{"formula": "ordered Sn0.5Ge0.25Si0.25", "sg": "I-42d, No. 122", "xc": "HSEsol", "calculated direct gap Eg^dir [eV]": 0.76, "calculated energy gap including spin-orbit interaction [eV]": 0.63, "crystal density [g/cm³]": 5.17, "E_hull (compound itself excluded from the hull) [meV atom⁻¹]": 90}
{"formula": "ordered MgSe0.2S0.8", "sg": "R-3m, No. 166", "xc": "HSE06", "calculated direct gap Eg^dir [eV]": 3.96, "calculated energy gap including spin-orbit interaction [eV]": 2.81}
{"formula": "BMgNaO3", "sg": "C2/c, No. 15", "xc": "HSE06", "calculated direct gap Eg^dir [eV]": 5.54, "crystal density [g/cm³]": 2.94, "E_hull (compound itself excluded from the hull) [meV atom⁻¹]": 3}
{"formula": "Na6MgTi3Si2O8(PO4)4", "sg": "P1", "xc": "HSE06", "calculated direct gap Eg^dir [eV]": 4.38}
{"formula": "SeTe", "sg": "P1, No. 1", "experimental value": "Se0.5Te0.5 (alloy, P3121): optical gap 0.75 eV (approximate, nominal composition, optical absorption)", "xc": "HSE06", "calculated direct gap Eg^dir [eV]": 1.09, "calculated energy gap including spin-orbit interaction [eV]": 0.86}
{"formula": "DyTe4Tl", "sg": "P4/nbm, No. 125", "xc": "HSE06", "remark": "4f levels left out", "calculated direct gap Eg^dir [eV]": 1.59, "calculated energy gap including spin-orbit interaction [eV]": 0.43}
{"formula": "Na2Pb3S4", "sg": "C2/m, No. 12", "xc": "HSE06", "calculated direct gap Eg^dir [eV]": 2.13, "calculated energy gap including spin-orbit interaction [eV]": 1.78}
{"formula": "double perovskite tricalcium tungstate", "experimental value": "band gap 3.6 eV (powder, diffuse reflectance)", "xc": "HSEsol", "calculated direct gap Eg^dir [eV]": 4.96, "calculated energy gap including spin-orbit interaction [eV]": 4.70, "crystal density [g/cm³]": 5.30, "E_hull (compound itself excluded from the hull) [meV atom⁻¹]": 14}
{"formula": "byströmite (magnesium antimonate)", "experimental value": "band gap 4.05 eV (powder, UV-vis diffuse reflectance), optical gap 4.3 eV (powder, optical)", "xc": "HSE06", "calculated direct gap Eg^dir [eV]": 3.27, "calculated energy gap including spin-orbit interaction [eV]": 3.28}
{"formula": "HoKTe2", "sg": "R-3m, No. 166", "xc": "HSE06", "remark": "4f levels left out", "calculated direct gap Eg^dir [eV]": 3.05, "calculated energy gap including spin-orbit interaction [eV]": 1.66}
{"formula": "ScInSe2", "sg": "R-3m", "xc": "HSE06", "calculated direct gap Eg^dir [eV]": 1.45, "calculated energy gap including spin-orbit interaction [eV]": 0.45}
{"formula": "NaReO4", "sg": "I41/a", "experimental value": "density 5.39 g/cm³", "xc": "HSE06", "calculated direct gap Eg^dir [eV]": 5.41, "crystal density [g/cm³]": 5.22, "E_hull (compound itself excluded from the hull) [meV atom⁻¹]": 13}